First-principles data

Calculations on Ba2SrSn2O7 [I4/mmm] (at 10 GPa) with HSE06 hybrid DFT yield a theoretical E_gap of 4.46 eV.
Calculations on Sn₃Br₂I₄ [P3̄m1] (under 6 GPa pressure) with GLLB-SC yield a theoretical E_gap of 1.79 eV.
With HSE06+D3(BJ), we obtain for AuCl₃ [P2₁/c] (strained +1.5% in shear between [001] and [010]) a theoretical E_gap of 2.37 eV.
Calculations on AuBiTe [C2/c] with rMS-RPBEl yield a theoretical E_gap of 0.17 eV.
With HSEsol, we obtain for hexagonal Al₄SiC₄ a theoretical E_gap of 1.90 eV. Experiment gives it a band gap of 2.5 eV (hexagonal wurtzite-type Al4SiC4, phase modulated spectroscopic ellipsometry).
Calculations on GdSbSO2 [Cm] with HSE06 hybrid DFT yield a theoretical E_gap of 2.41 eV.
Calculations on Au [R3̄m] with HSE06 hybrid DFT yield a theoretical E_gap of 0.00 eV. As measured, Au (Fm-3m) has a band gap of 0 eV (a metal, no gap).
With sX-LDA, we obtain for Sc₄PbTe₃ [Pm3̄m] a theoretical E_gap of 0.00 eV.